1. ZnAlAsS (space group Pmn21): r2SCANh V/N 21.1 Å³/atom
2. tetragonal ordered HgSn<sub>0.5</sub>Ge<sub>0.5</sub>As<sub>2</sub> (space group #82): r2SCAN+rVV10 (remark: only rough, in a semimetal) second-highest principal plasma energy divided by the highest 0.82
3. cubic barium polonide (space group #225): HSE06 calculated electronic band gap 2.11 eV
4. Cs2TiCl6 (space group Fm-3m): the Bethe-Salpeter equation for an X-ray absorption spectrum (on r2SCAN's bands) X-ray absorption cross section at the first maximum of the chlorine K edge from the Bethe–Salpeter equation 0.08 Mb
5. cubic InCr<sub>4</sub>S<sub>8</sub> (space group #216): the RPA on formation and cohesion (on r2SCAN's orbitals) (remark: from fcc In) formation energy in the random phase approximation -0.86 eV per atom
6. cubic Hg<sub>7</sub>In (space group #225): r2SCAN, for the best-conducting or the mean polarisation (remark: above a zero of ε1 at 1.46 eV that is too damped to count) energy of the lowest-lying plasmon mode for the most conducting or the mean polarization 9.19 eV
7. α-alumina: r2SCAN degree of cancellation of the positive thermal expansivity contribution by negative-γ phonon modes at T = 300 K (r2SCAN meta-GGA) 0.00 %, fully quasi-harmonic mean linear thermal expansivity at T = 300 K computed with r2SCAN 5.7 ppm/K, isochoric thermal pressure coefficient γ<sub>V</sub> over the range 300 to 1000 K from r²SCAN 5.72 MPa/K; vs measured: linear thermal expansion coefficient 5.5 10⁻⁶/K (polycrystal, 293 K)
8. LiBa4Pb12 (space group Im-3m): Meep, on r2SCAN WGP extinction ratio at 365 nm 17.4 dB, wire grid polarizer transmission (365 nm) 64 %
9. cubic LiPt<sub>7</sub> (space group #225): r2SCAN modulus of rigidity 85 GPa, elastic modulus (E) 228 GPa
10. tetragonal Cu<sub>4</sub>GeO<sub>4</sub> (space group #86): r2SCAN D<sub>calc</sub> 5.99 g/cm³, energy relative to the most stable decomposition products 90 meV atom⁻¹, E<sub>coh</sub> 4.28 eV per atom
11. hexagonal zinc telluride (space group #186): HSE06 κ<sub>ph</sub>(300 K) along a from HSE06 Boltzmann transport calculations 14.88 W/(m K), phononic thermal conductivity κ<sub>ph</sub> parallel to the crystallographic b axis at 300 K from the BTE at the HSE06 level 14.88 W/(m K), κ<sub>L</sub>,c (300 K, BTE, HSE06) 15.43 W/(m K), phonon mean free path at 50% cumulative lattice thermal conductivity at 300 K (BTE, HSE06) 279.9 nm, direction-averaged LTC in the isotopically pure limit at 300 K (phonon BTE at the HSE06 level) 15.59 W/(m K), HSE06-BTE ratio of four-phonon to total scattering for heat-conducting modes at T = 300 K 18.8 %; vs measured: ZnTe (F-43m): thermal conductivity 18 W/(m K) (300 K); ZnTe (cubic, F-43m): thermal conductivity 0.18 W/(cm K) (300 K)
12. eta2-CuAl (space group #12), (10-1) slab: r2SCAN work function Φ 4.41 eV